Simulation summary

PET-OMat-S (machine-learned potential) run on rhombohedral ZrSiC2 (space group R3m, no. 160) finished: atomic volume = 13.5 Å³/atom
DFT-LDA run on SiO2 (space group Fddd), +3.6% uniaxial strain along [001] finished: atomic volume = 13.4 Å³/atom [experimental value: unstrained SiO2 (P3221): volume = 12.56 Å³/atom (diffraction)]
GGA-PBE run on D03 Fe3Ga finished: atomic volume = 12.2 Å³/atom [experimental value: Fe3Ga (Pm-3m): volume = 12.67 Å³/atom (diffraction)]
PET-OMAD-S (machine-learned potential) run on MgCu2N2 (space group P-3m1) finished: atomic volume = 10.2 Å³/atom
PET-OMat-S (machine-learned potential) run on rhombohedral GaAlAsSb (space group R3m, no. 160) finished: atomic volume = 26.7 Å³/atom
GGA-PBE run on orthorhombic Ge3HfO8 (space group Immm, no. 71), under uniaxial strain of +1.5% in the [010] direction finished: atomic volume = 10.8 Å³/atom
PBE+D3(BJ) run on tetragonal SnS2 (space group P42/mnm, no. 136) finished: atomic volume = 23.3 Å³/atom
PET-OMAD-S (machine-learned potential) run on Rb2AgInCl6 double perovskite finished: atomic volume = 27.4 Å³/atom
MACE-MPA-0 (machine-learned potential) run on monoclinic ZrTaNb5N7 (space group Cm, no. 8) finished: atomic volume = 11.3 Å³/atom
vdW-DF-cx run on rhombohedral Zn2PBr (space group R3m, no. 160) finished: atomic volume = 23.9 Å³/atom
PET-OMAD-S (machine-learned potential) run on NbW2Mo (space group P2/m) finished: atomic volume = 16.0 Å³/atom
PW91 run on trigonal NbW3AlN5 (space group P3m1, no. 156) finished: atomic volume = 10.3 Å³/atom
GGA-PBE run on Hf3ZrN4 (space group C2/m), -2% biaxial strain in the (010) plane finished: atomic volume = 11.5 Å³/atom
DFT-LDA run on trigonal Al3PAs2 (space group P3m1, no. 156) finished: atomic volume = 21.5 Å³/atom
optB88-vdW run on rhombohedral GeTe finished: atomic volume = 28.6 Å³/atom [experimental value: GeTe (Fm-3m): volume = 26.81 Å³/atom (diffraction)]
rev-vdW-DF2 run on MnBN2 (space group P-3m1), at 8 GPa finished: atomic volume = 8.7 Å³/atom